Calculated properties

| Crystal | Symmetry | Case | Functional | Remark | Result | lab value |
|---|---|---|---|---|---|---|
| CsKAgBiBr6 | F-43m, No. 216 | - | DFT (PBEsol) | - | m_h* (harmonic average over directions) 0.341 m0 | - |
| wurtzite GaBi | P63mc | - | DFT (PBE) | - | mean atomic volume 33.3 Å^3/atom | - |
| GeSi2O6 | C2 | +0.8% biaxial strain in the (001) plane | SevenNet-l3i5 (machine-learned potential) | - | strain energy E_s 0.361 meV per atom; average in-plane stress (tensile positive) 0.553 GPa | - |
| Ga2SeS | P-6m2 | -2.4% uniaxial strain along [1-100] | HSE06@PBE | - | calculated E_g^dir 1.982 eV | - |
| ordered NiGe0.125Si0.875 | Cm, No. 8 | (001) in-plane biaxial strain of +1.6% | DFT (PBEsol) | doubtful | strain energy E_s 4.507 meV per atom | - |
| NaLaTa2O6 | P4/mmm, No. 123 | (110) in-plane biaxial strain of -1% | PET-OMAD-S (machine-learned potential) | - | strain energy E_s 2.245 meV per atom; average in-plane stress (tensile positive) -2.948 GPa | - |
| MoSiC2 | P3m1 | P3m1 order with 12% unlike pairs | DFT (PBE) | - | formation enthalpy 0.14 eV per atom | - |
| Ag3Cu3AlSn | Pm, No. 6 | +3.6% (001) biaxial strain, out-of-plane dimension fixed | DFT (PBE) | - | DOS near E_F (about ±0.2 eV) 0.295 states/eV per atom | - |
| ordered HgS0.75Te0.25 | P-4m2, No. 115 | Pmm2-ordered | Stillinger-Weber (force field) | - | mean atomic volume 27.0 Å^3/atom | - |
| KAlF4 (potassium aluminum tetrafluoride) | I-4m2, No. 119 | constrained to the KGaF4 lattice | SCAN | - | calculated E_g^dir 7.399 eV | - |
| β-HgS | F-43m | - | r²SCAN0 | - | calculated E_g^dir 1.168 eV | HgS (F-43m): optical gap 0.54 eV (film, absorption edge from transmission and reflection) |
| TiMn5Sn2 | Amm2 | +3% biaxial strain in the (100) plane, other dimensions held | DFT (PBE) | doubtful | DOS near E_F (about ±0.2 eV) 0.896 states/eV per atom; spin polarization P close to the Fermi level -10.50 %; largest on-site spin moment 2.510 μB; strain energy E_s 19.80 meV per atom; average in-plane stress (tensile positive) 6.550 GPa | - |
| HfWN2 | P-6m2, No. 187 | - | revPBE | - | DOS near E_F (about ±0.2 eV) 0.283 states/eV per atom | - |
| In6Se5S | - | sheet, +2% uniaxial strain along a shortest lattice vector | DFT (PBEsol) | doubtful | m_h* (harmonic average over directions) 3.673 m0 | - |
| AlCu2InO4 | P-3m1, No. 164 | (0001) in-plane biaxial strain of -2.4% | PBE+D3(BJ) | - | strain energy E_s 10.05 meV per atom; average in-plane stress (tensile positive) -5.837 GPa | - |
| InAu2Sn | F-43m | on the lattice of AgAu2Sn | DFT (PBE) | - | average nearest-neighbor distance ⟨d_NN⟩ 2.952 Å; ⟨d_NN⟩ (In site, 8-fold coordination) 2.952 Å | - |
| akimotoite (MgSiO3) | R-3 | +1.5% biaxial strain in the (0001) plane | r2SCAN meta-GGA | - | a-axis length 4.801 Å; cell length c 13.45 Å; ρ 3.725 g/cm³; average nearest-neighbor distance ⟨d_NN⟩ 1.826 Å; minimum first-shell distance around Mg 2.009 Å; longest Mg bond length in the first coordination shell 2.178 Å | unstrained MgSiO3 (ilmenite, R-3): a = 4.722, c = 13.56 Å (hexagonal setting, powder X-ray diffraction), density 3.81 g/cm³ (from X-ray cell) |
| Ba2ZnTeO6 | Fm-3m, No. 225 | (001) in-plane biaxial strain of +2% | r2SCAN meta-GGA | - | m_h* (harmonic average over directions) 1.246 m0; strain energy E_s 3.259 meV per atom; average in-plane stress (tensile positive) 1.918 GPa | - |
| ordered Mo0.5W0.5S2 | P-6m2, No. 187 | - | DFT (PBE) | doubtful: it includes the strain energy of another functional's geometry | formation enthalpy -0.87 eV per atom | - |
| SbF3 (antimony(III) fluoride) | Fm-3m, No. 225 | - | MS2 | - | calculated E_g^dir 3.700 eV | - |
| ordered CoGe0.25Si0.75 | R3, No. 146 | +2% strain applied along the [11-20] axis | MACE-MPA-0+D3(BJ) (machine-learned potential) | - | mean atomic volume 10.9 Å^3/atom | - |
| GaS (gallium(II) sulfide) | R3m, No. 160 | - | PBE+D3(BJ) | - | a-axis length 3.588 Å; cell length c 23.02 Å; ρ 3.950 g/cm³; average nearest-neighbor distance ⟨d_NN⟩ 2.341 Å; minimum first-shell distance around S 2.340 Å; longest S bond length in the first coordination shell 2.341 Å | a = 3.601, c = 23.38 Å (3-layer polytype, powder, X-ray diffraction); GaS (P63/mmc): density 3.86 g/cm³ (298 K) |
| ScGaO3 | R32, No. 155 | (0001) in-plane biaxial strain of +1% | DFT (PBE) | - | a-axis length 5.263 Å; cell length c 13.99 Å; ρ 4.829 g/cm³; average nearest-neighbor distance ⟨d_NN⟩ 2.027 Å; minimum first-shell distance around Sc 2.054 Å; longest Sc bond length in the first coordination shell 2.233 Å | - |
| AuBr | P42/ncm | -1.6% biaxial strain in the (001) plane | rev-vdW-DF2 | - | strain energy E_s 1.887 meV per atom; average in-plane stress (tensile positive) -0.735 GPa | - |
| TaSnSe4 | P-3m1, No. 164 | constrained to the VSnSe4 lattice | rev-vdW-DF2 | - | DOS near E_F (about ±0.2 eV) 0.337 states/eV per atom | - |
| Fe2OF3 | Cmcm, No. 63 | - | DFT (PBE) | not the ground state; doubtful | DOS near E_F (about ±0.4 eV) 0.685 states/eV per atom; spin polarization P close to the Fermi level -82.33 %; relative total energy (Amm2 phase taken as zero) 25.43 meV per atom | - |
| Ti3SiGe4 | P-43m, No. 215 | - | r2SCAN meta-GGA | doubtful: it includes the strain energy of another functional's geometry | formation enthalpy 0.39 eV per atom | - |
| InGaAl2Se6 | R3 | +3.38% shear strain between [0001] and [1-100] | DFT (PBEsol) | - | calculated E_g^dir 0.371 eV | - |
| HfZr2WC4 | Cm, No. 8 | +0.5% strain applied along the [001] axis | DFT (PBE) | - | DOS near E_F (about ±0.2 eV) 0.293 states/eV per atom | - |
| ZrNbO4 | P4/mmm, No. 123 | - | MACE-MPA-0 (machine-learned potential) | - | formation enthalpy -2.93 eV per atom | - |
| CrPS4 (chromium thiophosphate) | C2/m, No. 12 | (001) in-plane biaxial strain of -2.25% | HSE06 hybrid DFT | - | largest on-site spin moment 2.788 μB | unstrained CrPS4 (C2/m): ordered moment 2.8 μB (for Cr, 3 K, neutron powder diffraction) |
| ordered InP0.5As0.5 | P-4m2, No. 115 | - | SevenNet-l3i5 (machine-learned potential) | - | mean atomic volume 28.0 Å^3/atom | - |